First-principles data

HSE06 gives the neutral H interstitial in CoNaK₂N₆O₁₂ (Fm3̄) (44-atom host supercell) a calculated largest energy gap near the Fermi level of 2.580 eV, a calculated gap between the highest occupied and lowest unoccupied levels of 2.580 eV, a total magnetic moment per cell of 1 μ_B and a largest single-site spin moment (m_max) of 0.250 μ_B.
HSE06 predicts that Sc replacing Mg (3-fold site) in magnesium boron nitride (P6₃/mmc) (on 1 of 18 sublattice sites) has a calculated largest energy gap near the Fermi level of 1.740 eV and a calculated gap between the highest occupied and lowest unoccupied levels of 0.000 eV.
HSE06 predicts that CaPbSn2O6 (Amm2) has a calculated largest energy gap near the Fermi level of 3.207 eV and a calculated gap between the highest occupied and lowest unoccupied levels of 3.207 eV.
PBE0 gives TaBiBa₂O₆ (C2/m) a calculated largest energy gap near the Fermi level of 4.248 eV and a calculated gap between the highest occupied and lowest unoccupied levels of 4.248 eV. Experimentally, TaBiBa2O6 (R-3) has a band gap of 3.2 eV (film, 40 nm, optical absorption).
PBEsol predicts that ThCs₂Cl₆ (P3̄m1) has a calculated largest energy gap near the Fermi level of 4.785 eV and a calculated gap between the highest occupied and lowest unoccupied levels of 4.785 eV.
r2SCAN+D3(BJ) gives Cd replacing In in InSeS (P2₁/c) (on 1 of 8 sublattice sites) a calculated largest energy gap near the Fermi level of 1.573 eV and a calculated gap between the highest occupied and lowest unoccupied levels of 0.000 eV.
r2SCAN50 gives KB3H8 (Cmcm) a calculated largest energy gap near the Fermi level of 9.852 eV and a calculated gap between the highest occupied and lowest unoccupied levels of 9.852 eV.
M05-2X predicts that 3R-silver gallium oxide has a calculated largest energy gap near the Fermi level of 5.733 eV and a calculated gap between the highest occupied and lowest unoccupied levels of 5.733 eV. Experiment gives it a band gap of 2.5 eV (3-layer polytype, powder, diffuse reflectance).
mBEEF gives barium manganese tungstate (I4/mmm) (remark: not the ground state; doubtful) a calculated largest energy gap near the Fermi level of 0.825 eV.
PBEsol gives Zn₂Mg₂STe₃ (Pm) a calculated largest energy gap near the Fermi level of 1.407 eV and a calculated gap between the highest occupied and lowest unoccupied levels of 1.407 eV.
HSE06 predicts that Pt replacing Hg in stannite HgCu₂GeS₄ (I4̄2m) (on 1 of 4 sublattice sites) has a calculated largest energy gap near the Fermi level of 0.503 eV and a calculated gap between the highest occupied and lowest unoccupied levels of 0.503 eV. In experiments on undoped HgCu2GeS4 (high-temperature orthorhombic, Pmn21), the band gap is 1.6 eV.
HSE06+D3(BJ) gives Pt₃ZrS₃Se₅ (Pm) a calculated largest energy gap near the Fermi level of 0.410 eV and a calculated gap between the highest occupied and lowest unoccupied levels of 0.410 eV.
HSE12s predicts that Ag replacing Sr (next to 1 Br, 2 Cl and 3 P) in Sr₄P₂ClBr (P2/m) (on 1 of 16 sublattice sites) has a calculated largest energy gap near the Fermi level of 1.669 eV, a calculated gap between the highest occupied and lowest unoccupied levels of 0.000 eV, a total magnetic moment per cell of 1 μ_B and a largest single-site spin moment (m_max) of 0.196 μ_B.
HSE06 gives a neutral S vacancy (site 4 of 4) in HgCd₅S₄Se₂ (P3m1) (36-atom host supercell) a calculated largest energy gap near the Fermi level of 1.432 eV and a calculated gap between the highest occupied and lowest unoccupied levels of 1.432 eV.
r2SCAN50 gives InZnPS (R3m) a calculated largest energy gap near the Fermi level of 3.984 eV and a calculated gap between the highest occupied and lowest unoccupied levels of 3.984 eV.
HISS predicts that Cu replacing Al (site 2 of 2) in grossite calcium dialuminate (on 1 of 16 sublattice sites) has a calculated largest energy gap near the Fermi level of 3.272 eV, a calculated gap between the highest occupied and lowest unoccupied levels of 2.886 eV, a total magnetic moment per cell of 2 μ_B and a largest single-site spin moment (m_max) of 1.092 μ_B.
r²SCAN predicts that a neutral Cd vacancy (site 1 of 2) in Cd₃S₂Se (Immm) (30-atom host supercell) has a calculated largest energy gap near the Fermi level of 0.709 eV and a calculated gap between the highest occupied and lowest unoccupied levels of 0.000 eV.
r²SCAN gives H replacing O (site 5 of 5) in alpha-nickel molybdate (C2/m) (on 1 of 16 sublattice sites) a calculated largest energy gap near the Fermi level of 1.032 eV and a calculated gap between the highest occupied and lowest unoccupied levels of 1.032 eV. Experiment gives undoped NiMoO4 (C2/m) an optical gap of 2.81 eV (powder, UV-Vis diffuse reflectance).
HISS predicts that CdNaSbS₃ (C2/c) has a calculated largest energy gap near the Fermi level of 2.824 eV and a calculated gap between the highest occupied and lowest unoccupied levels of 2.824 eV.
DD-r2SCANH predicts that a neutral Se vacancy in Zn₃BeSeTe₃ (Cm) (32-atom host supercell) has a calculated largest energy gap near the Fermi level of 2.277 eV and a calculated gap between the highest occupied and lowest unoccupied levels of 2.277 eV.
mBEEF gives P replacing S (site 5 of 5) in Zn₂Cd₃S₅ (R3m) (5% P doping) a calculated largest energy gap near the Fermi level of 1.986 eV and a calculated gap between the highest occupied and lowest unoccupied levels of 0.000 eV.
HISS+SOC gives SnPb₂Se₃ (P2/m) a calculated largest energy gap near the Fermi level of 0.237 eV and a calculated gap between the highest occupied and lowest unoccupied levels of 0.237 eV. In the lab, SnPb2Se3 (alloy, Fm-3m) shows a band gap of 0.1 eV (film, doped, 2 K, infrared Landau-level magneto-spectroscopy).
HSE06 predicts that Pd replacing Sb (site 2 of 2) in hexagonal GST-147 (P3̄m1) (on 1 of 16 sublattice sites) (remark: doubtful: the moment doesn't fit the electron count, so bands are partly filled on this k-mesh) has a calculated largest energy gap near the Fermi level of 0.246 eV, a calculated gap between the highest occupied and lowest unoccupied levels of 0.000 eV, a total magnetic moment per cell of 2.004 μ_B and a largest single-site spin moment (m_max) of 0.634 μ_B. Experiment gives GeSb4Te7 (amorphous) an optical gap of 0.5 eV (film, optical transmission).
HSE06 predicts that a neutral S vacancy (next to 1 Hg and 3 Zn) in ZnHgS₂ (R3m) (28-atom host supercell) has a calculated largest energy gap near the Fermi level of 1.857 eV and a calculated gap between the highest occupied and lowest unoccupied levels of 1.857 eV.
PBEsol predicts that As replacing Po in rock-salt strontium polonide (on 1 of 16 sublattice sites) has a calculated largest energy gap near the Fermi level of 1.333 eV and a calculated gap between the highest occupied and lowest unoccupied levels of 0.000 eV.
HSE06 predicts that P replacing N (site 3 of 8) in InSc₅Y₂N₈ (R3m) (on 1 of 24 sublattice sites) has a calculated largest energy gap near the Fermi level of 0.764 eV and a calculated gap between the highest occupied and lowest unoccupied levels of 0.764 eV.
r²SCAN gives a neutral In vacancy (6-fold site) in CdZnIn4O8 (C2/m) (28-atom cell) a calculated largest energy gap near the Fermi level of 0.614 eV and a calculated gap between the highest occupied and lowest unoccupied levels of 0.000 eV.
HSE06 gives K2Li2PbO4 (C2/m) a calculated largest energy gap near the Fermi level of 3.021 eV and a calculated gap between the highest occupied and lowest unoccupied levels of 3.021 eV.
HSE06 gives Sr replacing K (site 2 of 2) in NbNaK₂O₄ (I4̄) (on 1 of 10 sublattice sites) a calculated largest energy gap near the Fermi level of 5.076 eV and a calculated gap between the highest occupied and lowest unoccupied levels of 0.000 eV.
HSE06+D3(BJ) gives Bi₄STe₅ (P1) a calculated largest energy gap near the Fermi level of 0.889 eV and a calculated gap between the highest occupied and lowest unoccupied levels of 0.889 eV.
HSE06 predicts that a neutral O vacancy in laurionite-type BaHOCl (32-atom host supercell) has a calculated largest energy gap near the Fermi level of 5.506 eV and a calculated gap between the highest occupied and lowest unoccupied levels of 5.506 eV.
LDA predicts that CoAgF₄ (Cmmm) (remark: not the ground state; doubtful: the moment doesn't fit the electron count, so bands are partly filled on this k-mesh) has a calculated largest energy gap near the Fermi level of 0.549 eV and a calculated gap between the highest occupied and lowest unoccupied levels of 0.000 eV.